Simulation summary

Cd₂HgS₂Te in No. 156 by PET-MAD-S 1.6 (machine-learned potential) (remark: without LO-TO splitting) -> maximum zone-center phonon frequency (no LO-TO splitting) 279 cm⁻¹
orthorhombic tridymite (SiO2) in C2221, (110) surface, 13.1 Å film by HSE06@PBE -> calculated minimum direct band gap 3.594 eV [experimental value: bulk SiO2 (P42/mnm): optical gap = 8.75 eV (single crystal, 290 K, optical absorption threshold)]
Cs₄MnCoS₄ in No. 23 by PBE -> mean atomic volume 33.3 A^3/atom
Mg3Zn3Al4N8 in C2 by r2SCAN -> CBM effective mass 0.24 mₑ
GeS, sheet by PBE -> highest zone-center phonon frequency of the computed cell 333.4 cm⁻¹
NbSiC₂ in No. 186, neutral Nb vacancy (V_{Nb}), 32-atom cell, from the pure elements by TPSS (remark: doubtful: it includes the strain energy of another functional's geometry) -> energy of formation 3.20 eV
HgZnSe₂ in No. 156, (11-20) face, 8.3 Å film by PBE+D3(BJ) -> calculated minimum direct band gap 1.311 eV
ScAuGe in No. 216 by PET-OMat-S (machine-learned potential) -> Hill shear modulus 35.73 GPa, isotropic Young's modulus in the Voigt–Reuss–Hill (VRH) scheme 96.00 GPa, single-crystal elastic constant C11 127.9 GPa, single-crystal elastic constant C12 89.49 GPa, single-crystal elastic constant C44 54.11 GPa, Poisson's ratio (Hill) 0.344